Simulation summary

crystal  space group  experiment  theory  remark  result
LiCo(CO3)2  P-31c  -  r²SCAN  -  theoretical density 3.55 g/cm3; formation energy with respect to competing phases 15 meV per atom; cohesion energy 5.41 eV/atom
Ni3Zn  I4/mmm  -  r²SCAN  -  theoretical density 9.11 g/cm3; formation energy with respect to competing phases 13 meV per atom; cohesion energy 3.97 eV/atom; total DOS at the Fermi energy 0.70 per eV per atom
Eu2O2Br  C2/m  -  r2SCAN+rVV10  the magnetic order is undecided  net spin moment 2.6 μ_B/atom
cadmium carbodiimide  R-3m  volume 13.10 Å³/atom (diffraction)  r2SCANh  -  volume 13 A^3/atom
SrCrMoO7  C2/m  -  r²SCAN  -  G-modulus 13.2 GPa; modulus of elasticity in tension 33 GPa
Ra2FeRuO6  R3m  -  r2SCAN+U  -  theoretical density 8.65 g/cm3; formation energy with respect to competing phases 40 meV per atom
Ti3W2B10  R-3m  -  PBE  -  formation energy from the elements -0.8 eV/atom
Hf2Ni7Si5  I4/mmm  -  r²SCAN  -  theoretical density 8.61 g/cm3; formation energy with respect to competing phases 46 meV per atom; cohesion energy 5.56 eV/atom; total DOS at the Fermi energy 0.53 per eV per atom